First-principles data

delafossite CuGaO2 in R-3m, Ru substituting for Ga, 25% Ru by PBEsol (remark: doubtful) → calculated widest gap near the Fermi level 0.455 eV; vs expt.: undoped CuGaO2 (R-3m): band gap 2.55 eV (powder, optical absorption)
CaHf2N4Zn in Cmcm, Lu substituting for Ca, 1 out of 4 by HSE06 → calculated widest gap near the Fermi level 1.141 eV, calculated gap between filled and empty levels 0.000 eV
CdMg3O6Zn2 in Pmm2 by PBEsol → calculated widest gap near the Fermi level 1.131 eV, calculated gap between filled and empty levels 1.131 eV
HfS6Se2Zr3 in P2/m by DSH → calculated widest gap near the Fermi level 1.423 eV, calculated gap between filled and empty levels 1.423 eV
CsGaH4 in Pnma, neutral missing Ga atom, supercell of 48 atoms by DD-RSH-CAM → calculated widest gap near the Fermi level 5.684 eV, calculated gap between filled and empty levels 1.944 eV, net spin moment of the cell 1 μB, largest spin moment on one atom 0.014 μB
beta-iron disilicide, Ti substituting for Fe (site 2 of 2), 1 out of 8 by HSE06 (remark: doubtful: the cell isn't fully relaxed) → calculated widest gap near the Fermi level 0.475 eV, calculated gap between filled and empty levels 0.339 eV; vs expt.: undoped FeSi2 (β, Cmce): band gap 0.86 eV (77 K, indirect, optical measurements)
Rb2AgPS4 in P-1, neutral Rb vacancy (7-fold site), 32-atom cell by optB88-vdW → calculated widest gap near the Fermi level 2.402 eV, calculated gap between filled and empty levels 0.000 eV; vs expt.: undoped Rb2AgPS4 (P-1): band gap 2.6 eV (298 K, diffuse reflectance)
GeS2 in P42/nmc, Co substituting for Ge, 1 in 8 by HSE06+D3(BJ) (remark: doubtful: the moment doesn't fit the electron count, so bands are partly filled on this k-mesh) → calculated widest gap near the Fermi level 1.090 eV, calculated gap between filled and empty levels 0.000 eV, net spin moment of the cell 2.5 μB, largest spin moment on one atom 2.231 μB; vs expt.: undoped GeS2 (phase not stated): band gap 3.4 eV
In5Al3As8 in R3m by TASK → calculated widest gap near the Fermi level 1.399 eV, calculated gap between filled and empty levels 1.399 eV
magnesium orthosilicate in P-3m1 by DD-r2SCANH → calculated widest gap near the Fermi level 8.980 eV, calculated gap between filled and empty levels 8.980 eV; vs expt.: Mg2SiO4 (forsterite, Pnma): band gap 8.4 eV (single crystal)
CK in I4_1/acd by HSE06 → calculated widest gap near the Fermi level 4.518 eV, calculated gap between filled and empty levels 4.518 eV
HgIn2Se2Te2 in C2, Ga substituting for In (site 1 of 2), 1 out of 10 by HSE06 → calculated widest gap near the Fermi level 1.281 eV, calculated gap between filled and empty levels 1.281 eV
Cs2NpBr6 in Fm-3m by r²SCAN (remark: not the ground state) → calculated widest gap near the Fermi level 1.636 eV, calculated gap between filled and empty levels 1.636 eV
rutile germanium dioxide by HSE06 → calculated widest gap near the Fermi level 3.823 eV, calculated gap between filled and empty levels 3.823 eV; vs expt.: band gap 4.68 eV (rutile)
AlBN2 in R3m, neutral B-on-Al antisite, 64-atom cell by TPSS → calculated widest gap near the Fermi level 3.105 eV, calculated gap between filled and empty levels 3.105 eV
BBaF2GaO3 in P6_3/m, Na substituting for Ba, 1 out of 6 by DD-r2SCANH → calculated widest gap near the Fermi level 7.215 eV, calculated gap between filled and empty levels 1.050 eV, net spin moment of the cell 1 μB, largest spin moment on one atom 0.487 μB